Calculated properties

| Crystal | Symmetry | System | Method | Remark | Result | measured |
|---|---|---|---|---|---|---|
| Hf3Au2 | No. 139 | - | PBEsol | - | lowest ω_opt(Γ) (< 0 if imaginary) 82.54 cm-1 | - |
| Sc4La3BiO12 | P1 | +2% biaxial strain in the (001) plane, other dimensions held | PBEsol | without LO-TO splitting | top zone-centre optical mode 651 cm-1 | - |
| Ti2SSeTe2 | No. 156 | -3.6% (0001) biaxial strain, out-of-plane dimension fixed | HSE06 | - | calculated E_gap 0.00 eV | - |
| InGa2P3 | No. 36 | +2.4% isotropic strain within the (100) plane | PBEsol | without LO-TO splitting | top zone-centre optical mode 357 cm-1 | - |
| K2HgSnSSe3 | No. 8 | - | r2SCAN | doubtful | orientationally averaged electronic relative permittivity ε_r,∞ 5.234; directionally averaged long-wavelength refractive index 2.288 | - |
| Sr2Bi2S5 | No. 12 | - | DSH | - | calculated E_gap 2.33 eV | - |
| CuAuCdGeTe4 | No. 82 | - | PET-OMAD-S (machine-learned potential) | - | C44 21.15 GPa; Voigt-Reuss-Hill Poisson ratio ν_VRH 0.360; isotropic aggregate V_P 3.264 km/s; isotropic aggregate V_S 1.528 km/s; θ_D from elastic constants 165.7 K | - |
| CsAgBr2 | No. 129 | - | DSH+SOC | - | calculated E_g (direct) 5.231 eV | - |
| Pb3ZnSeTe3 | Cm | - | r2SCAN | - | bulk modulus 24 GPa | - |
| SrMg2H6 | No. 162 | -0.75% isotropic strain within the (11-20) plane | HSE06 | - | (11-20) out-of-plane strain 0.553 % | - |
| zinc blende BN | - | - | HSE06 | - | calculated E_gap 5.82 eV | band gap = 6.0 eV (cubic) |
| HfWN | No. 157 | - | LDA | - | density of electronic states g(E) within roughly 0.2 eV on either side of the Fermi level 0.303 states/eV per atom | - |
| Nb6Cu3Ag | No. 38 | - | r2SCAN | without LO-TO splitting | top zone-centre optical mode 250 cm-1 | - |
| wurtzite InN | - | under +4.5% shear between [1-100] and [0001] | PBEsol | - | lowest ω_opt(Γ) (< 0 if imaginary) 83.44 cm-1 | - |
| Tl2ZrCl4IBr | Cm | - | r2SCAN | - | highest Gamma-point phonon wavenumber of the calculated cell 307.3 cm-1; mixing energy relative to Tl2ZrCl4Br2 and Tl2ZrCl4I2 in the C2/m structure 2.549 meV per atom | - |
| hexagonal LiO | P63/mmc | +0.8% biaxial strain in the (10-10) plane | DD-PBE0 | - | calculated E_g (direct) 5.795 eV | unstrained LiO (P63/mmc): optical gap = 3.0 eV (powder, 295 K, UV/Vis diffuse reflectance) |
| CoSn4 | No. 68 | - | HSE06 | - | density of electronic states g(E) within roughly 0.4 eV on either side of the Fermi level 0.293 states/eV per atom | - |
| Na3HF2 | No. 71 | uniaxial strain ∥ [001]: -1.6% | r2SCAN | - | static dielectric constant κ 5.5 | - |
| Zr3TeSe5 | No. 157 | - | HSE06+D3(BJ) | without LO-TO splitting | top zone-centre optical mode 264 cm-1 | - |
| Ge2SnS2Te | No. 156 | - | PET-MAD-S 1.6 (machine-learned potential) | - | C44 28.65 GPa; Voigt-Reuss-Hill Poisson ratio ν_VRH 0.225; isotropic aggregate V_P 3.270 km/s; isotropic aggregate V_S 1.947 km/s; θ_D from elastic constants 218.8 K | - |
| IrSn2 | I4/mcm | - | r2SCAN | - | ρλ figure of merit for c-axis transport 23.47 10⁻¹⁶ Ω m² | - |
| LiIrSe2 | No. 166 | - | r2SCAN | doubtful | average electron effective mass 0.59 mₑ | - |
| Heusler MnCo2Si | Fm-3m | +3% biaxial strain in the (110) plane | PBEsol+DMFT | - | largest long-lived d-shell local moment in the paramagnetic state 3.364 Bohr magnetons; largest instantaneous d-shell moment m_inst 3.554 Bohr magnetons | - |
| L12 CrPt3 | Pm-3m | +1.5% biaxial strain in the (110) plane | HSE06 | - | lowest ω_opt(Γ) (< 0 if imaginary) 111.8 cm-1 | - |
| Zr2VCN | C2 | - | r2SCAN | - | unit-cell edge length a 9.479 Å; b-axis length 5.527 Å; unit cell dimension c 6.084 Å; D_calc 6.516 g cm⁻³; average nearest-neighbor distance 2.118 Å; lattice angle β of the conventional cell 123.9 degrees | - |
| CaLu2SnO6 | No. 146 | - | PBEsol | without LO-TO splitting | top zone-centre optical mode 603 cm-1 | - |
| InAl4Sb5 | No. 82 | - | PBEsol | doubtful | orientationally averaged electronic relative permittivity ε_r,∞ 12.77; lattice thermal conductivity at room temperature, averaged over x, y and z 16.18 W/(m K); lattice thermal conductivity κ_⊥ (normal to c) at room temperature 16.51 W/(m K); phonon thermal conductivity along the c-axis at room temperature 15.54 W/(m K); average lattice thermal conductivity of the isotopically pure crystal at room temperature 16.32 W/(m K); directionally averaged long-wavelength refractive index 3.574 | - |
| InTa3B8 | No. 191 | - | r2SCAN | - | density of electronic states g(E) within roughly 0.4 eV on either side of the Fermi level 0.241 states/eV per atom | - |
| CaPbTe2 | No. 123 | - | MS-PBEl | - | harmonic average of the effective mass of holes over crystal directions 0.122 mₑ | - |
| Ga7P4As2Sb | R3m | - | PBEsol | - | enthalpy of formation -0.30 eV/atom | - |
| Ce2O2S | No. 164 | - | HSE06 | doubtful | calculated E_gap 2.24 eV | - |
| Hf2InN | R-3m | - | HSE06 | - | C13 96.82 GPa; C33 254.1 GPa; C44 76.52 GPa; Voigt-Reuss-Hill Poisson ratio ν_VRH 0.253; isotropic aggregate V_P 4.761 km/s; isotropic aggregate V_S 2.736 km/s | - |